Computed values

[GGA-PBEsol] CaAg2Sn [P4/mmm] (remark: without LO-TO splitting): highest zone-center phonon frequency = 209 cm-1
[PET-OMAD-S (machine-learned potential)] BiGaO3 [Pcca], -1.2% uniaxial strain along [001]: volume = 13.8 Å³/atom
[PET-OMAD-S+D3(BJ) (machine-learned potential)] Ga₇Sb₅As₂ [R3m, No. 160], under an applied pressure of 2 GPa (remark: without LO-TO splitting): highest zone-center phonon frequency = 268 cm-1
[HSE] RbNaAuBi [Ama2] (remark: doubtful): mean electron effective mass = 0.33 m_e
[optB86b-vdW] LaCoNiAs₂ [I-4m2, No. 119], -2% strain applied along the [001] axis: density of states within about 0.2 eV of the Fermi level = 0.885 states/eV per atom, spin polarisation near the Fermi level = -37.85 %, largest spin moment on one atom = 0.410 μB, energy relative to the unstrained cell = 1.306 meV/atom, uniaxial stress, positive in tension = -1.427 GPa
[r²SCAN] wurtzite silicon carbide, strained +4.5% in shear between [1-100] and [0001] (remark: without LO-TO splitting): highest zone-center phonon frequency = 848 cm-1; vs experiment: unstrained SiC (3C (zinc blende), F-43m): highest zone-centre phonon = 797.5 cm⁻¹ (292 K, FTIR reflectance)
[r2SCAN+D4] Ga5P2Sb3 [Imm2]: formation energy = -0.29 eV/atom
[r²SCAN] WRuCo₂ [I-4m2, No. 119]: lowest optical phonon at the zone centre (negative if imaginary) = 157.4 cm⁻¹
[r²SCAN] NbNS [Immm, No. 71]: lowest optical phonon at the zone centre (negative if imaginary) = 136.3 cm⁻¹
[HSE] Ti₂VPt [P4/mmm, No. 123], with the lattice vectors of Hf₂VPt: density of states within about 0.2 eV of the Fermi level = 0.901 states/eV per atom, mean Fermi velocity = 3.866 10⁵ m/s
[r2SCAN+SOC] CsCl-type TiRu, -3% strain applied along the [111] axis: density of states within about 0.2 eV of the Fermi level = 0.226 states/eV per atom, mean Fermi velocity = 7.506 10⁵ m/s, energy relative to the unstrained cell = 10.65 meV/atom, uniaxial stress, positive in tension = -8.011 GPa
[r2SCAN+D3(BJ)] LaHI₂ [P6₃/mmc, No. 194]: mean electron effective mass = 1.25 m_e
[TASK] CaPtSe6 [P-1]: mean electron effective mass = 0.22 m_e
[r²SCAN] Sr₃Fe₂PbO₉ [P-3m1, No. 164] (remark: doubtful: two programs disagree under PBEsol): lattice constant c = 6.916 Å, mean distance from the Sr site to its 12 nearest neighbours = 2.805 Å
[r2SCAN+D3(BJ)] HfMoGa [P4/nmm, No. 129]: density of states within about 0.4 eV of the Fermi level = 0.399 states/eV per atom
[r²SCAN] MoRuIrO₆ [P3m1, No. 156], (0001) biaxial strain, ε = -0.5%: lattice constant a = 3.463 Å, lattice constant c = 8.339 Å, density = 9.302 g/cm³, mean distance to the nearest neighbour = 2.078 Å, shortest distance from O to its first shell of neighbours = 2.039 Å, longest distance from O to its first shell of neighbours = 2.451 Å